DFT results

Compound	Space group	Case	Functional	Remark	Result	experiment
Li₂MgCdBiSb	Pmm2	under +1.8% shear between [001] and [100]	PET-MAD-S 1.6 (machine-learned potential)	-	lowest ω_opt(Γ) (< 0 if imaginary) 54.04 cm⁻¹	-
zincblende Si₀.₅Ge₀.₅	-	-	hybrid DFT (HSE06)	-	calculated lowest direct band-gap energy E_dir 2.498 eV	-
Mn₂CoIn	F4̄3m	(111) in-plane biaxial strain of -1.5%, no out-of-plane cell relaxation	DFT (LDA)	not the ground state	electronic density of states near the Fermi level (within about 0.2 eV) 1.008 states/eV per atom; mean magnitude of the group velocity on the Fermi surface 2.400 10⁵ m/s; electron spin polarization in an energy window around E_F -43.84 %; max. atomic spin moment m_s 3.192 μB	-
SrMgZn₂	R3̄m	-	MACE-MPA-0 (machine-learned potential)	-	cell volume per atom 26.0 Å³/atom	-
CdSe	Fm-3m	-	PET-OMat-S (machine-learned potential)	-	cell volume per atom 23.7 Å³/atom	CdSe (P63mc): volume 28.05 Å³/atom (diffraction)
Sb₂Se₂Te	R3̄m	-3% strain applied along the [112̄0] axis	r2SCAN+D3(BJ)	-	mean lateral strain ε_lat 1.011 %	-
C₂F₄	P2₁/c	under 1 GPa	r2SCAN+D3(BJ)	-	lowest ω_opt(Γ) (< 0 if imaginary) 66.09 cm⁻¹	-
IrSnTe	P2₁/c	under biaxial strain of -4.5% in the (001) plane	DFT (PBEsol)	-	cell volume per atom 21.0 Å³/atom	-